Formula, Space group, System, Functional, Remark, Result, experiment
VMnCoGa, F-43m, -, r²SCAN, -, mean atomic volume 12.3 Å^3/atom, -
NiB4O7, Cmcm, -, r²SCAN+U, -, formation energy -2.41 eV/atom, -
Cu2CdGeSe3S, Cm, -, r²SCAN, -, D_calc 5.43 g/cm3; energy relative to competing phases 9 meV/atom; E_coh 3.35 eV/atom, -
Cs2Cu2Mo3O12, P212121, -, r²SCAN+U, -, D_calc 4.49 g/cm3; energy relative to competing phases 27 meV/atom, -
zinc-blende InSb, F-43m, (110) surface, r²SCAN, -, γ_surf 0.45 J/m^2, -
NiO2, Pnnm, -, r²SCAN+U+rVV10, -, D_calc 5.74 g/cm3; energy relative to competing phases 230 meV/atom; electronic DOS g(E_F) 0.49 per eV per atom, -
Ag2MgGeTe4, I-4, temperature: 300, Boltzmann equation in r²SCAN, -, "average lattice thermal conductivity at 300 K from the Boltzmann transport equation with r2SCAN 1.07 W/(m K); lowest directional κ_L at 300 K (r2SCAN, phonon BTE) 1.06 W/(m K); anisotropy factor κ_lat(max)/κ_lat(min) at T = 300 K from the BTE with the r2SCAN meta-GGA 1.01; mode-averaged phonon linewidth normalized by frequency at 300 K with the r2SCAN meta-GGA 4.0 %; off-diagonal share of the lattice thermal conductivity at 300 K from r2SCAN Boltzmann transport 7.39 %", -
Ti2InN, P63/mmc, -, r²SCAN with the coupling to phonons, -, electronic specific heat coefficient γ calculated with r2SCAN 7.31 mJ/(mol K²), -
YO, R-3m, -, r²SCAN, -, magnetic moment 0.00 μB/atom, -
LiBO2, R-3c, (01-12) facet, r²SCAN, -, γ_surf 0.09 J/m^2, -
BaSbO3, R-3, (0001) surface, r²SCAN, -, ionization energy 3.72 eV, -
Ag4Sn, R-3m, -, vdW-DF-cx, -, D_calc 9.86 g/cm3; energy relative to competing phases 100 meV/atom; electronic DOS g(E_F) 0.29 per eV per atom, "Ag4Sn (Mg type (hP2), P63/mmc): density = 10 g/cm³"
AgCu8Be4AuSi4B2S20, I-4, -, r²SCAN, -, G 45 GPa; elastic modulus (E) 116 GPa, -
Sr4Sb2Se, Pbam, (010) facet, r²SCAN+rVV10, may be polar, γ_surf 0.74 J/m^2, -
NaCuO2, Pnnm, -, r²SCAN+U, -, Debye average elastic wave velocity (v_m) 3.09 km s⁻¹; maximum speed of sound in any direction 8.34 km s⁻¹; minimum sound velocity over all directions 1.99 km s⁻¹; characteristic acoustic impedance of the polycrystalline material 23.5 MRayl; Cahill's glass limit of the phonon thermal conductivity at 300 K 1.09 W/(m K), -
SiO2, Ia-3d, -, PBEsol, -, mean atomic volume 14.6 Å^3/atom, SiO2 (P3121): volume = 12.58 Å³/atom (diffraction)
Ba2AuP, I41/amd, -, r²SCAN+rVV10, -, "largest eigenvalue of κ_lat (r2SCAN, phonon BTE, T = 300 K) 1.93 W/(m K)", -
MgCoMo4O8, F-43m, -, r²SCAN+U, -, G 41 GPa; elastic modulus (E) 113 GPa, -
CoFe2Se2S, Pmmn, -, r²SCAN, -, magnetic moment 0.00 μB/atom, -
Zr4Mo3Re3Tc2, P-6m2, -, r²SCAN, -, mean atomic volume 17.6 Å^3/atom, -
Y2S3, Pnma, -, TASK, -, computed E_g^dir − E_g (TASK) 0.05 eV, -
CaSi(BO3)2, R-3, -, r²SCAN, -, G 84 GPa; elastic modulus (E) 212 GPa, -
ThS, P63/mmc, (10-12) facet, r²SCAN, -, γ_surf 1.11 J/m^2, -
PbHf(BO3)2, R-3, -, r²SCAN, -, D_calc 6.80 g/cm3; energy relative to competing phases -4 meV/atom; E_coh 6.59 eV/atom, -